Calculated properties

Q: What does PET-MAD-S 1.6 (machine-learned potential) give for W<sub>2</sub>Si<sub>3</sub>Ge (space group Amm2, no. 38)?
A: The mean atomic volume is 13.8 Å³/atom.

Q: What does rev-vdW-DF2 give for W2TiMoSe8 (space group Pmm2)?
A: The mean atomic volume is 21.3 Å³/atom.

Q: What does DFT-PBEsol give for Ga2NAs (space group C2/m)?
A: The mean atomic volume is 16.7 Å³/atom.

In the lab, GaInO3 (P63/mmc) shows a volume of 11.42 Å³/atom (diffraction).
Q: What does MACE-MPA-0 (machine-learned potential) give for GaInO3 (space group Cm)?
A: The mean atomic volume is 12.7 Å³/atom.